First-principles data

monoclinic CoPt3SiGe3 (space group Pm, monoclinic) was studied in DFT-PBEsol, where its formation energy equals -0.5 eV/atom. Within DFT-PBE, monoclinic Lu2In2AlGaN6 (space group Pm, monoclinic) is found to have a volume of 12 Å³/atom. rhombohedral Tl3AsS3 (space group R3m, rhombohedral) (at 1.5 gigapascals) was studied in DFT-PBE, where its theoretical smallest direct gap equals 0.938 eV. Measurements on TaSe2 (P63/mmc) find a plasma energy of 0.746 eV (along c, from the spectral weight below 2,000 cm⁻¹, by infrared reflectivity, on a single crystal). Measurements on TaSe2 (P63/mmc) at ambient pressure find a plasma energy of 0.746 eV (single crystal, along c, polarised reflectivity). Within PBE+D3(BJ), hexagonal TaSe2 (space group P6_3/mmc, hexagonal) (at 2 gigapascals) is found to have a density of states within about 0.2 eV of the Fermi level of 0.819 states/eV per atom, a Drude plasma energy (mean over directions) of 3.086 eV, a Drude plasma energy (in the basal plane) of 3.431 eV, a Drude plasma energy (along c) of 2.243 eV, a resistivity times mean free path, ρλ (mean over directions) of 15.77 10⁻¹⁶ Ω m² and a resistivity times mean free path, ρλ (in the basal plane) of 12.03 10⁻¹⁶ Ω m². As measured, Si0.5Ge0.5 (diamond-type random alloy, Fd-3m) has a highest zone-centre phonon of 490 cm⁻¹ (film, 300 K, Raman scattering). Within DFT-PBE, SiGe (space group R-3m) (+2% uniaxial strain along [11-20]) (remark: without LO-TO splitting) is found to have a highest zone-center phonon frequency of 457 cm-1. rhombohedral GaAlPAs (space group R3m, rhombohedral) was studied in DFT (r2SCAN), where its formation energy equals -0.6 eV/atom. Ni3Se2 (space group R32) (on the lattice of Ni3S2) was studied in RPBE+SOC, where its density of states within about 0.2 eV of the Fermi level equals 0.338 states/eV per atom. B2 IrAl (-3% strain along [111], no Poisson relaxation) was studied in DFT (LDA) (remark: doubtful), where its density of states within about 0.2 eV of the Fermi level equals 0.229 states/eV per atom. Measurements on RbBr (Fm-3m) find a static permittivity of 4.83 (300 K). Within RPBE, B1 RbBr is found to have a static dielectric constant of 7. Within SevenNet-l3i5 (machine-learned potential), trigonal GaAl2 (space group P-3m1, trigonal) (remark: doubtful: it relaxed to a cell whose proportions differ from the given one's by over 8%) is found to have a formation energy of 0.0 eV/atom. Within DFT-PBEsol, tetragonal CaTi2Pb2 (space group P4/nmm, tetragonal) is found to have a volume of 25 Å³/atom. In the lab, ZrO2 (phase not stated) shows a band gap of 5.8 eV (indirect). Within PBE0@PBE, rutile-type ZrO2 is found to have a theoretical band gap of 6.3 eV. Within DFT-PBE, orthorhombic MgCdZn2O4 (space group Amm2, orthorhombic) (uniaxially strained by +1.5% along [010]) is found to have a volume of 14 Å³/atom. Within DFT-PBEsol, Ba2SeS (space group P4/mmm) (+3.6% biaxial strain in the (001) plane, other dimensions held) is found to have a lowest optical phonon at the zone centre (negative if imaginary) of 53.72 cm⁻¹. Measurements on C (Fd-3m) find a band gap of 5.5 eV (diamond, 298 K). cubic C (space group Fd-3m, cubic) was studied in GW (G0W0 from PBE), where its theoretical band gap equals 5.5 eV. Within DFT-PBEsol, Cd5HgSe3Te3 (space group Cm) (+1% uniaxial strain along [100]) is found to have an energy relative to the unstrained cell of 0.292 meV/atom and a uniaxial stress, positive in tension of 0.369 GPa.